DFT results

crystal & space group & method & computed band-gap energy [eV] & expt. \\
\hline
NbO₆ScTi & P4₂ & HSE & 3.87 & - \\
FeSbTa & Pnma & HSE & 0.00 & FeSbTa (F-43m): band gap 0.53 eV (room-temperature FTIR reflectance) \\